Computed values

BaSrSn in F-43m; DFT-HSE06; E$_{f}$ -0.67 eV per atom
SnCdSe$_{2}$ in No. 186, on the lattice of SnZnSe2; rVV10 (remark: without LO-TO splitting); ω$_{max}$(Γ) 211 cm^-1
In$_{2}$Ga$_{2}$Al$_{3}$As$_{7}$ in No. 160; DFT-r2SCAN; hole eff. mass (directional harmonic avg.) 0.194 m0
CdHgS$_{2}$ in No. 122, +1.5% biaxial strain in the (100) plane; Stillinger-Weber (force field); cell volume per atom 25.4 Å3/atom
2H-Ag; DFT-PBEsol; phonon-limited basal-plane resistivity at room temperature 2.043 μΩ-cm; ρ$_{ph}$(300 K) along c 1.896 μΩ-cm; λ$_{ep}$ 0.148; mean free path l$_{e}$ of conduction electrons at room temperature 43.93 nm; vs experiment: Ag (Fm-3m): resistivity 1.59 μΩ cm (bulk), electron–phonon coupling constant 0.1 (point-contact (transport-like) lambda, free-electron model, point-contact spectroscopy); Ag (fcc, Fm-3m): resistivity 1.6 μΩ cm (293 K)
Al1 Hf1 Ir2 Sr1 in I4̄m2, #119; LAK; DOS near E$_{F}$ (about ±0.2 eV) 0.522 states/eV per atom
Rh2O3(II)-type In$_{2}$O$_{3}$, -1.5% uniaxial strain along [010]; DFT-r2SCAN; cell volume per atom 12.3 Å3/atom; vs experiment: unstrained In2O3 (R-3c): volume 12.61 Å³/atom (diffraction)
Gd$_{2}$Ni$_{2}$GeSi in No. 187; PET-OMat-S (machine-learned potential) (remark: without LO-TO splitting); ω$_{max}$(Γ) 312 cm^-1
NbRu2In in I4/mmm; HSE12s (remark: doubtful); computed band gap 0.29 eV
TiAlNb$_{2}$O$_{8}$ in No. 21; vdW-DF2; computed band gap 0.00 eV
In$_{2}$MnZnF$_{6}$ in No. 225, +2% biaxial strain in the (110) plane; DFT-r2SCAN; lowest zone-centre optic mode frequency (negative when imaginary) -46.16 cm^-1
MgZnGa$_{4}$O$_{8}$ in No. 216; DFT-PBEsol; cell volume per atom 10.4 Å3/atom
TiMoWAl in No. 99; DFT-PBEsol; room-temperature resistivity 27.1 μΩ-cm
Cs$_{2}$KInBr$_{4}$ in No. 10; PET-OMAD-S (machine-learned potential); E$_{f}$ -1.56 eV per atom
BaAg2PtAu in I4mm; DFT-PBEsol (remark: without LO-TO splitting); ω$_{max}$(Γ) 158 cm^-1
MgGaAlO$_{4}$ in No. 74, on the lattice of MgInAlO4; DFT-HSE06; computed direct band gap 4.790 eV